Calculated properties

orthorhombic VPd11 (#65), (010) surface plane, 5.8 Å thin film; hybrid DFT (HSE06); calculated band gap 0.00 eV
TaNbMoP3 (Cm), neutral P vacancy (next to 2 Mo, 1 Nb and 3 Ta), 36-atom cell; OFR2; density of states within about 0.4 eV of the Fermi level 0.450 states/eV per atom
monoclinic Zr2VN2 (#12), (110) surface plane, 12.3 Å thin film; PBEsol+DMFT; largest lasting moment of a d shell in the paramagnet 0.298 μB; largest instantaneous moment of a d shell 1.793 μB; mass enhancement of the quasiparticles 1.173
tetragonal BaAg2Zn2 (#139); WC; energy of formation -0.19 eV/atom
orthorhombic HfCoSi3 (#65), (100) surface plane, 3.8 Å thin film; hybrid DFT (HSE06); calculated band gap 0.00 eV
monoclinic Zr2TaC2 (#15); hybrid DFT (HSE06); density of states within about 0.4 eV of the Fermi level 0.299 states/eV per atom
trigonal Y3AuZn2 (#164), (10-10) surface plane, 13.0 Å thin film; DFT (PBEsol); work function 3.45 eV
Ni2AuCuSn4 (P-3m1), Zn substituting for Sn (next to 3 Cu and 3 Ni), 1 in 16; PET-MAD-S 1.6 (machine-learned potential); substitution energy 0.69 eV
hexagonal Ti2TaZn6 (#191), (10-10) surface plane, 12.6 Å thin film; r2SCAN+SOC; work function 4.74 eV
monoclinic CuGe2As3 (#8); DFT (r2SCAN); lattice constant a 6.879 Å; lattice constant b 11.84 Å; lattice constant c 3.971 Å
trigonal Ni9PbGe2 (#164); DFT (PBEsol); calculated band gap 0.00 eV
perovskite SrSnO3 (#62), (001) surface plane, 5.7 Å thin film; HSE12s; calculated band gap 3.84 eV; vs measured: bulk SrSnO3 (orthorhombic perovskite, Pnma): band gap = 4.27 eV (indirect)
orthorhombic Nb5Ru6Pt (#71), (001) surface plane, 19.0 Å thin film; HISS; work function 4.62 eV
tetragonal CaAg2Ge2 (#139); DFT (r2SCAN); volume 20.4 Å³/atom; vs measured: volume = 20.49 Å³/atom (diffraction)
rhombohedral Sr3V2O8 (#166), Al at the vanadium position, Al doping level: 12.5%; DFT (r2SCAN) (remark: doubtful: the cell's symmetry or starting geometry may have kept it from a lower structure); calculated widest gap near the Fermi level 3.436 eV; calculated gap between filled and empty levels 0.478 eV; vs measured: undoped Sr3V2O8 (R-3m): band gap = 3.45 eV (powder, 295 K, UV-visible diffuse reflectance)
NpCu2Ge2 (I4/mmm), Mn substituting for Cu, 1 in 10; DFT (PBEsol); substitution energy 0.57 eV
cubic PtSbAs (#198), (001) surface plane, 9.3 Å thin film; rMS-RPBEl; work function 4.84 eV
orthorhombic NiCuSn2 (#51), Zn at the Ni position, 1 out of 8; hybrid DFT (HSE06); density of states within about 0.4 eV of the Fermi level 0.357 states/eV per atom
orthorhombic In2GaAl2As5 (#44); PET-OMAD-S (machine-learned potential); lowest optical phonon at the zone centre (negative if imaginary) 43.51 cm⁻¹
Ca2Pd2Si (Fdd2); r2SCAN+SOC; density of states within about 0.4 eV of the Fermi level 0.373 states/eV per atom
cubic Ni2SiO4 (#227), Te at the Ni position, 1 out of 8; hybrid DFT (HSE06); substitution energy 5.78 eV
Ti6CuZn (P4/mmm), neutral Ti-on-Cu antisite, 32-atom cell; MS0; density of states within about 0.4 eV of the Fermi level 1.221 states/eV per atom
AgAlSe2 (P42/m), (101) surface, 17.2 Å film; DFT (r2SCAN); electron affinity 3.29 eV
orthorhombic Ru5AuGa6 (#71), neutral Au on the Ru site (site 2 of 3), 24 atoms/cell; DFT (PBEsol); density of states within about 0.4 eV of the Fermi level 0.277 states/eV per atom